{"compound": "RbGdSeS", "space_group": "P2/m", "method": "MACE-MPA-0 (machine-learned potential)", "E_form [eV/atom]": -1.81}
{"compound": "AuCuHgLa", "space_group": "No. 38", "system": "1/1 superlattice", "method": "PET-MAD-S 1.6 (machine-learned potential)", "E_form [eV/atom]": -0.40}
{"compound": "ordered Cs0.5Na0.5ZnAs", "space_group": "No. 99", "method": "PET-OMat-S (machine-learned potential)", "elastic tensor component C44 [GPa]": 6.80, "highest Γ-point phonon frequency of the simulation cell [cm^-1]": 208.5, "ν_VRH": 0.281, "longitudinal wave velocity of the polycrystalline aggregate [km s⁻¹]": 2.976, "S-wave velocity of the polycrystalline material [km s⁻¹]": 1.642, "θD^el [K]": 181.1}
{"compound": "V4AlInC2", "space_group": "P-6m2", "system": "1 + 1 superlattice", "method": "r2SCAN", "average volume per atom [Å³/atom]": 12.6}
{"compound": "AsIn3Sb2", "space_group": "No. 22", "method": "MACE-MPA-0 (machine-learned potential)", "E_form [eV/atom]": 0.01}
{"compound": "ordered KAu2As0.5P0.5", "space_group": "No. 7", "system": "2/2 superlattice", "method": "PBEsol", "remark": "doubtful: the gap is so narrow that the bands may be inverted", "hole effective mass (harmonic mean over directions) [m₀]": 0.136}
{"compound": "Al4GaGeMn2", "space_group": "No. 187", "system": "1/1 superlattice", "method": "r2SCAN", "remark": "doubtful", "average volume per atom [Å³/atom]": 14.8}
{"compound": "ordered AgBr0.5I0.5", "system": "two-dimensional (2D) nanosheet, 180°-twisted bilayer, I-on-Br stacking", "method": "r2SCAN+D3(BJ)", "calculated minimum direct band gap [eV]": 1.639}
{"compound": "Cu3Sn", "space_group": "No. 139", "method": "r2SCAN", "cell length a [Å]": 3.856, "unit cell dimension c [Å]": 7.527, "ρ [g/cm3]": 9.178, "mean nearest-neighbor separation [Å]": 2.694, "mean nearest-neighbour (NN) distance of tin for a coordination number of 12 [Å]": 2.705, "expt.": "Cu3Sn (phase not stated): density = 8.9 g/cm³ (298 K)"}
{"compound": "BV", "space_group": "No. 62", "method": "LDA", "near-Fermi-level density of states (DOS, window half-width ≈ 0.4 eV) [states/eV per atom]": 0.316}
{"compound": "TaSi2", "space_group": "I4/mmm", "method": "BLYP", "calculated electronic band gap [eV]": 0.00, "expt.": "TaSi2 (P6422): band gap = 0 eV (a metal, no gap)"}
{"compound": "BaCoLa2", "space_group": "No. 160", "method": "HISS", "calculated electronic band gap [eV]": 0.00}
{"compound": "AgCuSSeSr2Te4Y2", "space_group": "No. 8", "system": "2/2 superlattice", "method": "r2SCAN", "me* [m₀]": 0.49}
{"compound": "GdTaO4", "space_group": "P2/c", "method": "mBEEF", "largest on-site spin moment [Bohr magnetons]": 6.823}
{"compound": "ordered Ga0.5Al0.25In0.25O", "space_group": "No. 166", "system": "1/1 superlattice", "method": "SevenNet-l3i5 (machine-learned potential)", "G_VRH [GPa]": 55.55, "Young's modulus (Voigt–Reuss–Hill average) [GPa]": 123.8, "elastic tensor component C11 [GPa]": 136.0, "elastic tensor component C12 [GPa]": 44.09, "elastic tensor component C13 [GPa]": -21.58, "elastic tensor component C33 [GPa]": 208.4}
{"compound": "CoNiPt2", "space_group": "Pmmm", "system": "1 + 1 superlattice", "method": "PET-OMat-S (machine-learned potential)", "E_form [eV/atom]": -0.10}